## Zr2S2SeTe in Pm
PBE+D3(BJ) results
remark: without LO-TO splitting
maximum zone-center phonon frequency (no LO-TO splitting): 305 cm^-1

## Zr2OsCu in P4/mmm
MACE-MPA-0 (machine-learned potential) results
remark: without LO-TO splitting
maximum zone-center phonon frequency (no LO-TO splitting): 209 cm^-1

## Ni3Pt2Co in C2/m
EAM (force field) results
remark: without LO-TO splitting
maximum zone-center phonon frequency (no LO-TO splitting): 277 cm^-1

## InGaS2 in P3m1
PBE+D3(BJ) results
remark: without LO-TO splitting
maximum zone-center phonon frequency (no LO-TO splitting): 324 cm^-1

## Sn2HfS5Se in Cm
PET-OMAD-S+D3(BJ) (machine-learned potential) results
remark: without LO-TO splitting
maximum zone-center phonon frequency (no LO-TO splitting): 330 cm^-1

## GeBi2Te4 in R3m
DFT (LDA) results
remark: without LO-TO splitting
maximum zone-center phonon frequency (no LO-TO splitting): 171 cm^-1
measured: GeBi2Te4 (R-3m): highest zone-centre phonon = 159.8 cm⁻¹ (single crystal, 4 K, Raman scattering)

## BiSbSe2Te in R-3m
SevenNet-l3i5+D3(BJ) (machine-learned potential) results
remark: without LO-TO splitting
maximum zone-center phonon frequency (no LO-TO splitting): 185 cm^-1
measured: BiSbSe2Te (alloy, R-3m): highest zone-centre phonon = 186.6 cm⁻¹ (5 K, Raman)

## Fe3Ni2 in C2/m
EAM (force field) results
remark: without LO-TO splitting
maximum zone-center phonon frequency (no LO-TO splitting): 300 cm^-1

## CuGaSSe in Cc
SevenNet-l3i5 (machine-learned potential) results
remark: without LO-TO splitting
maximum zone-center phonon frequency (no LO-TO splitting): 310 cm^-1

## CoFe2V in P4/mmm
DFT-PBEsol results
remark: doubtful; without LO-TO splitting
maximum zone-center phonon frequency (no LO-TO splitting): 289 cm^-1

## CdHfCl6 in R3
MACE-MPA-0+D3(BJ) (machine-learned potential) results
remark: without LO-TO splitting
maximum zone-center phonon frequency (no LO-TO splitting): 312 cm^-1

## MoVH in Cm
AM05 results
remark: without LO-TO splitting
maximum zone-center phonon frequency (no LO-TO splitting): 1575 cm^-1